{"formula": "L12 PtNi3", "sg": "Pm-3m", "case": "(111) surface, 6.3 Å film", "xc": "PBE", "remark": "doubtful", "N(E) within ~0.2 eV of EF [states/eV per atom]": 1.820}
{"formula": "NiCuAl2", "sg": "Imm2", "case": "(100)-oriented surface, 8.2-Å-thick slab", "xc": "LDA", "calculated energy gap [eV]": 0.0}
{"formula": "NbFeSb", "sg": "F-43m", "case": "neutral antimony-on-niobium antisite defect (Sb(Nb)), 24 atoms per supercell", "xc": "MS2", "calculated largest spacing between adjacent energy levels near the Fermi level [eV]": 0.775, "calculated HOMO-LUMO energy gap ΔEHL [eV]": 0.775, "experiment": "undoped NbFeSb (F-43m): band gap = 0.41 eV (room-temperature FTIR reflectance)"}
{"formula": "α-cristobalite GeO2", "sg": "P41212", "case": "(001)-oriented surface, 7.3-Å-thick slab", "xc": "PBE", "average nearest-neighbor distance [angstrom]": 1.743, "height difference between the highest and lowest nuclei in the film [angstrom]": 6.879, "min. internuclear distance [angstrom]": 1.661}
{"formula": "CeHfO4", "sg": "C2/c", "xc": "PBEsol", "lattice parameter a [angstrom]": 7.114, "unit-cell edge length b [angstrom]": 10.82, "c lattice constant [angstrom]": 5.177}
{"formula": "Cu", "case": "(110)-oriented surface, 19.3-Å-thick slab", "xc": "PBE", "average nearest-neighbor distance [angstrom]": 2.538, "height difference between the highest and lowest nuclei in the film [angstrom]": 17.80, "min. internuclear distance [angstrom]": 2.494}
{"formula": "Cr2NCl", "sg": "P3m1", "xc": "PET-OMat-S (machine-learned potential)", "ΔEf [eV/atom]": -0.4}
{"formula": "GeBi2Sb2Te7", "sg": "P3m1", "case": "antimony-site tin (Sn(Sb)) (site 1 of 2), 1 out of 6", "xc": "rVV10", "lattice parameter a [angstrom]": 4.414, "c lattice constant [angstrom]": 24.02, "⟨d⟩ from the doped site to its 6 NNs [angstrom]": 3.191, "relative change in volume per atom [%]": -0.147}